1. alpha-cristobalite SiO₂, uniaxial [001] strain of -2%: SevenNet-l3i5 (machine-learned potential) minimum optical phonon frequency ω_min at the Γ point (imaginary modes negative) 42.20 cm⁻¹
2. tetragonal Pb₂SnZrO₆ (space group P4/mmm): HSE06@PBE calculated energy gap 3.57 eV
3. rhombohedral VTiCN (space group R3m): LDA mean atomic volume 8.9 Å^3/atom
4. tetragonal NaTaO₃ (space group P4/mbm), at 8 GPa: PET-OMAD-S (machine-learned potential) mean atomic volume 11.3 Å^3/atom; vs measured: NaTaO3 (Pnma) at ambient pressure: volume 11.74 Å³/atom (diffraction)
5. hexagonal ordered MgCl₁.₅Br₀.₅ (space group P6̄m2): GGA-PBEsol minimum optical phonon frequency ω_min at the Γ point (imaginary modes negative) 45.01 cm⁻¹, average high-frequency dielectric constant 2.875
6. trigonal TiAsCl (space group P3m1), (0001) plane strained biaxially by +1%: HSE calculated energy gap 1.37 eV
7. ScInS₃, 2D sheet: GGA-PBE (remark: doubtful) ionization energy 5.34 eV
8. MgCu3O4 (space group P3m1): GGA-PBEsol D(EF) 0.958 states/eV per atom
9. rhombohedral Sn₃PO₄F₃ (space group R3): revTPSS electron effective mass m* 0.85 m₀
10. tetragonal TaNb₂Ru₉ (space group P4/mmm): LDA mean density of states in a window of roughly ±0.4 eV centred on EF 1.123 states/eV per atom
11. GeBiSbTe4, sheet, +1% biaxial strain in its plane: HSE06@PBE (remark: doubtful: the k-points may have missed a band edge, or a crossing of bands) ionization energy 5.55 eV
12. Cs2Mg3N2S (space group P6/mmm): revPBE electron effective mass m* 0.18 m₀
13. fluorite-type NiSi₂: GGA-PBEsol K0 159 GPa
14. Co3Al5 (space group Pm), -1% biaxial strain in the (001) plane: PET-OMat-S (machine-learned potential) E_strained − E_unstrained 2.320 meV/atom, average in-plane normal stress (+ tensile, − compressive) -2.931 GPa
15. monoclinic Na₂CO₃, +3% strain along [001], no Poisson relaxation: PBE+D3 directionally averaged hole effective mass (harmonic mean) 2.886 m₀, E_strained − E_unstrained 2.110 meV/atom, uniaxial tensile stress (negative in compression) 1.887 GPa
16. hexagonal Ti₄AlGeC₂ (space group P6̄m2), (0001) plane strained biaxially by +2.4%: GGA-PBEsol mean atomic volume 13.9 Å^3/atom
17. InBNAs (space group Pmm2): GGA-PBE (remark: doubtful: it includes the strain energy of another functional's geometry) formation energy per atom 0.00 eV per atom
18. MnI₂, 2D sheet: GGA-PBEsol calculated energy gap 1.14 eV
19. CoNi2Cu (space group P2/m), -1.6% uniaxial strain along [010]: GGA-PBEsol length of lattice vector a 4.327 Å, length of lattice vector b 2.403 Å, c 4.345 Å, mass density 9.452 g/cm3, average nearest-neighbor distance 2.403 Å, d_min(Ni–first shell) 2.403 Å
20. WS2 (space group P63/mmc), +2% biaxial strain in the (0001) plane, other dimensions held: GFN1-xTB (tight binding) minimum optical phonon frequency ω_min at the Γ point (imaginary modes negative) 20.65 cm⁻¹
21. InN: PET-MAD-S 1.6 (machine-learned potential) mean atomic volume 15.5 Å^3/atom; vs measured: volume 15.39 Å³/atom (diffraction)
22. rhombohedral CoRu₃ (space group R3̄m): GGA-PBE (remark: doubtful) formation energy per atom 0.19 eV per atom
23. trigonal ordered W₀.₅Mo₀.₅N (space group P3m1): GGA-PBE mean atomic volume 10.2 Å^3/atom
24. Ba3ZrTi2O9 (space group Cmm2): GGA-PBE (remark: doubtful: it includes the strain energy of another functional's geometry) formation energy per atom -3.14 eV per atom